According to r²SCAN, ZnPt₅Fe₄ (C2/m) has a largest atomic moment of 3.39 μB, a magnetisation of 1.21 T, a size of the spin polarisation at Fermi level of 58 % and a lead of parallel spins over the best other order of 11 meV per magnetic atom. According to r2SCAN+U, interstitial Zn in Ba5Co4MnO14 (P21) has a binding energy of one added Zn atom of 1.13 eV, a voltage for one added Zn atom of 0.56 V, a volume that one added Zn atom takes up of 14.2 Å³ and a change of the cell's net moment with one Zn atom added of -2 μB. At the r²SCAN level, AuAg₄Li₄ (I4/mmm) shows a formation energy of -0.24 eV per atom. At the r²SCAN level, a neutral O vacancy (V_O) in pyrochlore manganese pyroantimonate (O-rich) shows a formation energy of 2.93 eV. According to the study of doping limits (r2SCAN, against HSE06's band edges), CuCdAlTe3 (Cm) has a n-type doping limit below the conduction-band bottom of 0.69 eV and a p-type doping limit above the valence-band top of -0.06 eV. At the BEEF-vdW, on RPBE's structures level, the (202̄1) ordered Hf₀.₂₅Zr₀.₇₅ surface (P6₃/mmc) shows an adsorption energy of H by BEEF-vdW of -0.97 eV. According to r²SCAN, the (203̄) Al₁₅Cu₁₆SbSe₁₆S₁₆ surface (C2) has a surface energy of 0.49 J/m². According to the study of a defect in HSE06 (with r2SCAN+rVV10's lattice and size correction), a Si dopant on a B site (Si_B) in BiScB₂O₆ (R3̄) has a defect's acceptor level by HSE06, above the valence-band top of 3.54 eV, a defect's deepest level by HSE06, from the nearer band edge of 1.61 eV and a Si's donor level below the conduction-band bottom, by HSE06 of 1.61 eV. According to r²SCAN, the (111) nickel monoboride surface (Cmcm) has an adsorption energy of whole N2 in r2SCAN of -0.14 eV. According to r2SCAN+rVV10, Ga₂Cu₃Ca (P6/mmm) has a net magnetic moment of 0.00 μB per atom. According to r2SCAN+U, a neutral O vacancy (V_O) in lithium cobalt arsenate (Pnma) (O-rich) has a formation energy of 2.58 eV. According to r2SCAN+rVV10, AlBiTeCl₄ (I4̄) has a volume of 30.5 Å³ per atom. Experimentally, AlBiTeCl4 (I-4) has a volume of 30.81 Å³/atom (diffraction). According to r²SCAN, ZnAl2S4 (Fd-3m) has a bulk modulus of 95 GPa. According to the study of doping limits (r2SCAN+rVV10, against HSE06's band edges), ZnPrSbO (P4/nmm) has a n-type doping limit below the conduction-band bottom of 0.19 eV, a p-type doping limit above the valence-band top of -1.14 eV and a lower doping limit of -1.14 eV. According to r²SCAN, Sr3B2S6 (C2/c) has a density-of-states mass of the electrons of 3.11 mₑ, a density-of-states mass of the holes of 3.93 mₑ, an electrons' least distance to the next band, among the states near their edge of 0.00 eV, an electron mass in the lightest direction of 1.19 mₑ, an electron mass in the heaviest direction of 6.34 mₑ and a distance from the electrons' edge to the other spin's of 0.00 eV. At the r²SCAN level, PdSeO3 (P21/m) shows an electrons' distance to the next band at their edge of 0.04 eV, a holes' least distance to the next band, among the states near their edge of 0.68 eV, a hole mass in the lightest direction of 1.17 mₑ, a hole mass in the heaviest direction of 7.45 mₑ, a distance from the holes' edge to the other spin's of 0.00 eV and a holes' distance to the next band at their edge of 0.91 eV.